At the PBEsol level, orthorhombic Au₃CuIn₂Ni₆ (space group Pmm2, No. 25) shows a density of states within about 0.4 eV of the Fermi level of 0.802 states/eV per atom.
Experiment gives BP (F-43m) a smallest direct gap of 4.25 eV (film, photo- and electroreflectance). According to PBE, the (110) surface of zinc-blende BP (space group F-43m) (19.2 Å film) has a calculated smallest direct gap of 1.440 eV.
At the PBE level, TiW (space group Cmmm) shows a density of states within about 0.2 eV of the Fermi level of 1.407 states/eV per atom and a mean Fermi velocity of 4.013 10⁵ m/s.
At the PET-OMAD-S (machine-learned potential) level, the (112̄0) facet of hexagonal tungstia (space group P6/mmm, No. 191) (12.4-Å-thick slab) shows a surface energy of 1.3 J/m².
According to PBE+D3(BJ), a two-dimensional (2D) nanosheet of rhombohedral BiSbSe₃ (space group R3m, No. 160) (N = 3 layers) has a cleavage energy of 0.4 J/m².
According to MACE-MPA-0 (machine-learned potential), WMoSi4 (space group C2/m) has a bulk modulus of 278 GPa.
At the r²SCAN level, the (112̄0) facet of hexagonal CoPd (space group P6̄m2, No. 187) (8.0-Å-thick slab) shows a work function of 4.5 eV.
At the PBEsol level, orthorhombic CGa₄O₄ (space group Cmc2₁, No. 36) shows an electron effective mass of 0.27 electron masses.
According to PBEsol, the (112̄0) facet of rhombohedral SnTe₃Zn (space group R3m, No. 160) (4.2-Å-thick slab) has an ionization energy of 5.0 eV.
At the PBEsol level, the (110) surface of zinc-blende InSb (space group F-43m) (4.6 Å film) shows a surface energy of 0.4 J/m².
Measurements on Te (P3121) find a work function of 4.95 eV. According to HSE03, the (101̄1) facet of trigonal tellurium (space group P3₁21, No. 152) (12.6-Å-thick slab) (remark: doubtful: the cells may differ in a second way, such as a distortion that only some of them made, so their differences needn't come from the stated change) has a work function of 4.8 eV.
At the r²SCAN level, a Ge-on-Si substitution (next to 4 Mo, 2 Si and 4 W) in monoclinic Mo₃Si₃W₂ (space group C2/c, No. 15) (substitution level 1/12) shows a density of states within about 0.4 eV of the Fermi level of 0.553 states/eV per atom.
According to PBE+D3(BJ), the (100) facet of tetragonal Cd₂Te₃Zn (space group I4̄m2, No. 119) (4.6-Å-thick slab) has an electron affinity of 3.1 eV.
At the MACE-MPA-0 (machine-learned potential) level, the (100) facet of orthorhombic NbSi₂Ti (space group Immm, No. 71) (5.4-Å-thick slab) shows a surface energy of 2.0 J/m².
At the SevenNet-l3i5 (machine-learned potential) level, monoclinic Hg₅Se₃Te₃Zn (space group Cm, No. 8) shows a shear modulus (Hill average) of 11.38 GPa, a Young's modulus (Hill average) of 31.00 GPa, a highest zone-centre vibration of the computed cell of 175.4 cm⁻¹, a Poisson's ratio (Hill average) of 0.362, a longitudinal speed of sound in a polycrystal of 2.714 km/s and a transverse speed of sound in a polycrystal of 1.260 km/s.
According to PBE, the (101̄0) facet of trigonal N₃Sc₂Y (space group P3̄m1, No. 164) (5.6-Å-thick slab) has a work function of 3.7 eV.
According to r²SCAN, the (110) facet of thortveitite-type cadmium pyrovanadate (16.6-Å-thick slab) has an ionization energy of 7.5 eV.
At the PBE level, a thin (001)-oriented layer of TiO₂ (titanium(IV) oxide) (≈9 Å thick, O → Se substitution at the outermost O sites) shows a density of states within about 0.2 eV of the Fermi level of 0.461 states/eV per atom, a spin polarisation near the Fermi level of 59.51 % and a largest spin moment on one atom of 0.381 μB.
At the LDA+U level, orthorhombic O₆PbSnTiZr (space group Pmm2, No. 25) (remark: doubtful: it relaxed to a cell whose proportions differ from the given one's by over 8%) shows an electron effective mass of 0.30 electron masses.
At the optB88-vdW level, the (101̄0) facet of hexagonal AlInO₃ (space group P6₃/mmc, No. 194) (5.6-Å-thick slab) shows an ionization energy of 6.3 eV.
According to PBE, FeYAsS (space group P4/nmm) has a magnetic moment of 0.5 μB per atom.
At the PBEsol level, cubic Ca₂GeHfO₆ (space group Fm3̄m, No. 225) shows a Poisson's ratio (Hill average) of 0.301, a longitudinal speed of sound in a polycrystal of 7.105 km/s, a transverse speed of sound in a polycrystal of 3.791 km/s and an elastic Debye temperature of 554.2 K.
At the PBEsol level, the (100) surface of LiBiSeTe (space group Pmn21) (4.5 Å film) shows a mean distance to the nearest neighbour of 2.751 Å, a distance between the film's outermost nuclei of 3.784 Å and a shortest distance between two atoms of 2.541 Å.
According to SCAN, the (100) surface of GaPO4 (space group I-4) (4.9 Å film) has an ionization energy of 8.6 eV.